Simulation summary

Crystal & Space group & Case & Theory & Remark & Highest zone-center phonon frequency [cm⁻¹] & expt. \\
\hline
W2IrCo & I4/mmm & - & HSE06 hybrid DFT & without LO-TO splitting & 254 & - \\
ordered MgS0.25Se0.5Te0.25 & R3m & - & DFT (PBEsol) & without LO-TO splitting & 357 & - \\
ordered Sc0.2Al0.8N & I4/m & - & HSE06 hybrid DFT & without LO-TO splitting & 753 & - \\
HfTiMoCu & F-43m & - & DFT (PBEsol) & without LO-TO splitting & 238 & - \\
cubic CaSiO3 perovskite & Pm-3m & +1.5% isotropic strain within the (110) plane & DFT (PBEsol) & without LO-TO splitting & 717 & - \\
scheelite-type LuVO4 & I41/a & at 10 GPa & HSE12s & without LO-TO splitting & 931 & LuVO4 (I41/a) at ambient pressure: highest zone-centre phonon 830 cm⁻¹ (Raman) \\
MgIn2SnN4 & I-42m & - & HSE12 & without LO-TO splitting & 661 & - \\
stannite-type Cu2CdSnSe4 & - & - & SOGGA & without LO-TO splitting & 228 & - \\
MgTa2Se6 & Imm2 & - & MACE-MPA-0 (machine-learned potential) & without LO-TO splitting & 251 & - \\
TiAs2O6Cl2 & P-3 & - & SevenNet-0+D3(BJ) (machine-learned potential) & without LO-TO splitting & 865 & - \\
ordered Sn0.25Ge0.5Si0.25O2 & Immm & - & SevenNet-l3i5 (machine-learned potential) & without LO-TO splitting & 840 & - \\
ordered Ca3Si0.5Ge0.5O & Imm2 & P = 2 GPa & HSE06 hybrid DFT & without LO-TO splitting & 404 & - \\
Sc3Zr2TiCo6 & Cmmm & -1.2% isotropic strain within the (001) plane & r2SCAN meta-GGA & doubtful; without LO-TO splitting & 287 & - \\
Ga2AlB2As5 & R3m & - & r2SCAN meta-GGA & without LO-TO splitting & 660 & - \\
PtTi2S3Se3 & P3m1 & - & r2SCAN+rVV10 & without LO-TO splitting & 356 & - \\
Cd2SrWO6 & C2/m & - & PET-OMAD-S+D3(BJ) (machine-learned potential) & without LO-TO splitting & 798 & - \\